{"compound": "L10 CoNi", "space_group": "P4/mmm", "method": "GGA-PBEsol", "magnetic moment [μB per atom]": 1.20, "experiment": "CoNi (alloy, Fm-3m): saturation moment per atom = 1.235 μB (magnetic induction)"}
{"compound": "MnGaGe", "space_group": "P4/nmm", "system": "(001) slab, 17.6 Å thick film", "method": "GGA-PBE", "magnetic moment [μB per atom]": 0.73}
{"compound": "MnRuAs", "space_group": "P-62m", "method": "GGA-PBE", "magnetic moment [μB per atom]": 1.33, "experiment": "saturation moment per atom = 1.32 μB (powder, saturation magnetization)"}
{"compound": "MnP", "space_group": "Pnma", "system": "(100) slab, 7.7 Å thick film", "method": "GGA-PBEsol", "magnetic moment [μB per atom]": 0.84}
{"compound": "FeCo2", "space_group": "P-3m1", "system": "(0001) slab, 12.3 Å thick film", "method": "GGA-PBE", "magnetic moment [μB per atom]": 1.96}
{"compound": "LiVF3", "space_group": "R3c", "method": "r²SCAN", "magnetic moment [μB per atom]": 0.60}
{"compound": "CoC2N2S2", "space_group": "C2/m", "system": "two-dimensional crystal, 2-layer-thick film", "method": "GGA-PBE", "magnetic moment [μB per atom]": 0.14}
{"compound": "TiBrCl", "space_group": "P4/nmm", "system": "(100) surface, 11.0 Å film", "method": "DFT-LDA", "magnetic moment [μB per atom]": 0.67}
{"compound": "B1 HoN", "system": "(001) slab, 4.8 Å thick film", "method": "GGA-PBE", "magnetic moment [μB per atom]": 2.01}
{"compound": "fcc Ni", "system": "(110) slab, 6.1 Å thick film", "method": "GGA-PBEsol", "magnetic moment [μB per atom]": 0.67}
{"compound": "L10 NiFe", "space_group": "P4/mmm", "method": "GGA-PBEsol", "magnetic moment [μB per atom]": 1.57, "experiment": "NiFe (alloy, Fm-3m): saturation moment per atom = 1.64 μB (magnetic induction)"}
{"compound": "VNbO4", "space_group": "F222", "method": "GGA-PBEsol", "magnetic moment [μB per atom]": 0.31}